First-principles data

ZnCr$_2$Se$_4$ (space group Fd$\bar{3}$m); r2SCAN+rVV10; density ρ: 5.58 g/cm3; E$_{compound}$ − E$_{competing}$ phases: -31 meV/atom; energy of cohesion: 3.72 eV/atom; vs experimental value: density 5.49 g/cm³ (spinel, pycnometric)
rock-salt silver bromide; r2SCAN+rVV10 (remark: without LO-TO splitting); top zone-centre optical mode: 92 cm⁻¹; vs experimental value: highest zone-centre phonon 85 cm⁻¹ (25 K, far-infrared reflection)
FeSbO$_4$ (iron antimonate) (space group Cmmm); DFT-r2SCAN; V/N: 11.1 Å³/atom
La$_2$C$_2$I (space group P3$_1$21); DFT-r2SCAN; total magnetic moment per atom: 0.00 Bohr magnetons per atom
YAuO$_2$ (space group R$\bar{3}$m); DFT-HSE06; formation enthalpy: -2.33 eV/atom
CdB21N21 (space group P3); r2SCAN+D4; V/N: 11.7 Å³/atom
HgZrHf2B4 (space group P-6m2, No. 187); phonons alone in r2SCAN, at 300 K; electronic mean free path ℓ at T = 300 K calculated with r²SCAN: 19.7 nm
Rb$_2$HfBr$_6$ (space group P6$_3$mc); DFT-HSE06; computed band-gap energy: 4.28 eV
SbTeI (space group C2/m); r2SCAN+rVV10 with independent particles and G0W0's gap; ion-clamped dielectric constant within the independent-particle approximation (IPA): 11.23; variation of the optical absorption onset with polarisation: 0.20 eV; theoretical maximum solar cell efficiency for a film 500 nm thick: 18.2 %
Bi2CdSnO6 (space group R3); DFT-r2SCAN; density ρ: 8.49 g/cm3; E$_{compound}$ − E$_{competing}$ phases: 40 meV/atom; energy of cohesion: 4.03 eV/atom
Cu3TeI (space group Pmm2); DFT-HSE06; computed direct gap E$_g$^dir: 1.27 eV
Na3PO3Se (space group R3c); r2SCAN+rVV10; formation enthalpy: -2.05 eV/atom
Eu$_2$SnCl$_6$ (space group P$\bar{3}$m1); r2SCAN+rVV10, calibrated; ¹¹⁹Sn Mössbauer isomer shift: 4.40 mm/s
LiP (lithium monophosphide) (space group P2$_1$/c); DFT-r2SCAN; total magnetic moment per atom: 0.00 Bohr magnetons per atom
LiMg$_2$Ag (space group Fm$\bar{3}$m); DFT-PBEsol; phonon-limited resistivity along the most conductive direction at 300 K: 4.83 μΩ-cm; ratio of the largest to the smallest principal resistivity: 1.00; electron-phonon resistivity at 77 K in the Ziman approximation: 0.67 μΩ-cm; temperature coefficient of resistivity (TCR) due to electron-phonon scattering at 300 K: 0.38 % per K; electron mean free time in the Drude model at 300 K: 18.0 fs; Drude plasma frequency ω$_p$ from PBEsol: 7.50 eV
Nd$_8$Ti$_8$O$_{19}$Se$_9$ (space group Pm); DFT-r2SCAN; electronic dielectric constant: 7.18; frequency of the lowest-lying optical mode: 29 cm⁻¹; highest Γ-point phonon frequency including LO–TO splitting: 1016 cm⁻¹; maximum principal value of the titanium Born effective charge tensor: 9.15 e; maximum refractive index n over all polarization directions: 2.83